Computed values

HSE06@PBE run on WMo2S3Se3 in Cm finished: theoretical minimum direct band gap = 1.943 eV
PBE+D3(BJ) run on ZnBi2Se4 in R-3m, two-dimensional structure, 2 layers finished: theoretical minimum direct band gap = 0.559 eV
HSE06@PBE run on MgZn2S2Se in I-4m2, (100) surface, 4.0 Å film finished: theoretical minimum direct band gap = 3.686 eV
LDA run on (11-20) Al5P4As surface in R3m, 7.9 Å film finished: theoretical minimum direct band gap = 1.488 eV
HSE06 run on (11-20) GaAlNP surface in P3m1, 5.2 Å film finished: theoretical minimum direct band gap = 2.427 eV
PBE+D3 run on CsLiBr2 in P4/nmm finished: theoretical minimum direct band gap = 4.433 eV
PBE0@PBE run on alpha-cristobalite GeO2 in P41212, (100) surface, 7.5 Å film finished: theoretical minimum direct band gap = 5.372 eV; vs measured: bulk GeO2 (rutile, P42/mnm): band gap = 4.6 eV (single crystal, spectroscopic ellipsometry)
PBE run on HfO2 in Pca21, (100) surface, 10.4 Å film finished: theoretical minimum direct band gap = 4.114 eV; vs measured: bulk HfO2 (phase not stated): smallest direct gap = 5.9 eV
WC run on (110) TiRuTe surface in F-43m, 8.6 Å film finished: theoretical minimum direct band gap = 0.265 eV
LAK run on orthorhombic MgSiN2 finished: theoretical minimum direct band gap = 5.647 eV; vs measured: MgSiN2 (Pna21): smallest direct gap = 6.35 eV (film, optical transmittance)
PBE+D3(BJ) run on (100) β-Ga2O3 surface, 5.9 Å film finished: theoretical minimum direct band gap = 2.394 eV; vs measured: bulk Ga2O3 (β, C2/m): smallest direct gap = 4.9 eV (ARPES)
HSE03 run on CdSe, (10-10) film, about 11 Å thick, with S for the outermost Se finished: theoretical minimum direct band gap = 2.103 eV
HSE06@PBE run on (001) diamond cubic Si surface, 5.4 Å film, hydrogen-capped finished: theoretical minimum direct band gap = 2.737 eV; vs measured: bulk Si (diamond, Fd-3m): smallest direct gap = 3.4 eV (approximate)
PBEsol run on (010) InSc2BN4 surface in Cm, 5.2 Å film (remark: doubtful: the cells may differ in a second way, such as a distortion that only some of them made, so their differences needn't come from the stated change) finished: theoretical minimum direct band gap = 0.788 eV
PBE+D3(BJ) run on (100) BaCdSbF surface in P4/nmm, 4.6 Å film finished: theoretical minimum direct band gap = 0.691 eV
PBEsol run on (010) AuAlAsBr surface in Cc, 9.1 Å film finished: theoretical minimum direct band gap = 1.758 eV
HSE06@PBE run on BiSbSeTe2 in Pm, two-dimensional structure, 1 layer finished: theoretical minimum direct band gap = 1.301 eV
HSE06@PBE run on (11-20) AlBP2 surface in P3m1, 10.5 Å film finished: theoretical minimum direct band gap = 1.686 eV
SCAN run on (0001) HfZr2S6 surface in P-3m1, 8.7 Å film finished: theoretical minimum direct band gap = 0.963 eV
PBE+D3(BJ) run on 3R-MoSe2 in R3m, sheet, 1 layer finished: theoretical minimum direct band gap = 1.544 eV; vs measured: bulk MoSe2 (2H, P63/mmc): smallest direct gap = 1.6 eV
PBE+D3 run on GaAlN2 in P3m1 finished: theoretical minimum direct band gap = 2.872 eV
PBE run on (010) SrSiN2 surface in P21/c, 7.3 Å film finished: theoretical minimum direct band gap = 1.946 eV; vs measured: bulk SrSiN2 (P21/c): band gap = 4.2 eV (powder, diffuse reflectance)
HSE06 run on AlH3 in R-3c, (11-20) surface, 6.6 Å film finished: theoretical minimum direct band gap = 3.890 eV; vs measured: bulk AlH3 (R-3c): optical gap = 3.72 eV (powder, UV-vis diffuse reflectance absorption edge)
HSE06@PBE run on (11-20) MgCd2S2Se surface in P3m1, 8.4 Å film finished: theoretical minimum direct band gap = 2.837 eV
vdW-DF-cx run on MgCdZn2O4 in Amm2 finished: theoretical minimum direct band gap = 0.791 eV
HSE06@PBE run on rutile-type SiO2 finished: theoretical minimum direct band gap = 7.694 eV; vs measured: optical gap = 8.75 eV (single crystal, 290 K, optical absorption threshold)
HSE06@PBE run on (100) GeSi4 surface in C2/m, 11.3 Å film, hydrogen-capped finished: theoretical minimum direct band gap = 1.813 eV
PBE+D3(BJ) run on As2Se3 in P21/c, two-dimensional structure, 2 layers finished: theoretical minimum direct band gap = 1.287 eV; vs measured: bulk As2Se3 (phase not stated): smallest direct gap = 2.0 eV (single crystal, 300 K, optical absorption)
HSE06+D3(BJ) run on gamma-CuI in F-43m finished: theoretical minimum direct band gap = 2.695 eV; vs measured: band gap = 3.12 eV
WC run on (110) InN surface in F-43m, 10.6 Å film finished: theoretical minimum direct band gap = 0.471 eV; vs measured: bulk InN (zincblende, F-43m): band gap = 0.61 eV (direct)
HSE06@PBE run on Ge4S2SeTe in Pm, sheet, 2 layers finished: theoretical minimum direct band gap = 1.332 eV
r2SCAN+rVV10 run on 1T-SnS2 finished: theoretical minimum direct band gap = 2.163 eV; vs measured: smallest direct gap = 2.88 eV (optical measurement)